| formula | space group | experiment | method | calculated band-gap energy [eV] |
|---|---|---|---|---|
| cubic antiperovskite Sr$_{3}$SbN | - | band gap = 1.15 eV (powder, diffuse reflectance) | HSE06 hybrid DFT | 0.9 |
| Zr$_{2}$FeCoIr$_{4}$B$_{2}$ | P4/mbm, No. 127 | - | r2SCAN meta-GGA | 0.0 |
| Ag5Ge2Cl9 | P-1 | - | r2SCAN meta-GGA | 1.3 |
| HgB$_{2}$S$_{4}$ | I$\bar{4}$, No. 82 | - | HSE06 hybrid DFT | 2.6 |
| KB$_{3}$CN$_{2}$ | Amm2, No. 38 | - | r2SCAN meta-GGA | 0.9 |
| K$_{2}$ZnS$_{2}$ | Ibam, No. 72 | band gap = 3.9 eV (powder, diffuse reflectance) | r²SCAN+rVV10 | 3.3 |
| K$_{2}$InCl$_{3}$ | Cmmm, No. 65 | - | DD-RSH-CAM with spin-orbit coupling | 5.1 |
| TlCdF$_{3}$ | I4/mcm, No. 140 | - | DFT (PBE) | 3.8 |
| wolframite-type ZnWO$_{4}$ | - | - | r²SCAN+rVV10 | 3.3 |
| KB$_{2}$PO$_{6}$ | Cc, No. 9 | - | r2SCAN meta-GGA | 6.8 |
| Na$_{2}$CoFe$_{2}$O$_{5}$ | P2$_{1}$, No. 4 | - | r2SCAN meta-GGA | 1.0 |
| Li$_{2}$FeSbO$_{6}$ | R3, No. 146 | - | r²SCAN+U | 1.7 |
| CaMn$_{2}$Sb$_{2}$ | I4/mmm, No. 139 | - | r²SCAN+rVV10 | 0.1 |
| AgAuF$_{6}$ | I4$_{1}$/acd, No. 142 | - | HSE06 hybrid DFT | 1.6 |
| MnCr2O4 | Fd-3m | band gap = 2.5 eV (single crystal, 10 K, optical conductivity onset from reflectivity) | r²SCAN+rVV10 | 2.0 |
| YSeCl$_{7}$ | R3, No. 146 | - | HSE06 hybrid DFT | 3.1 |
| Cs$_{2}$NbVBr$_{6}$ | Pmma, No. 51 | - | r²SCAN+U+rVV10 | 1.6 |
| Ag$_{3}$BiI$_{6}$ | C2, No. 5 | - | HSE06 hybrid DFT | 2.8 |
| HgPdSe2 | C2/m | - | vdW-DF-cx | 0.2 |
| KAlS$_{2}$ | P2$_{1}$2$_{1}$2$_{1}$, No. 19 | - | an optimally tuned hybrid | 6.2 |
| LiReO$_{4}$ | Fdd2, No. 43 | - | r²SCAN+U | 4.9 |
| OsNF$_{2}$ | Cc, No. 9 | - | r2SCAN meta-GGA | 0.0 |
| KTaF6 | R-3m | - | r²SCAN0 | 9.7 |
| LiPF6 | R-3 | - | HSE06 hybrid DFT | 10.8 |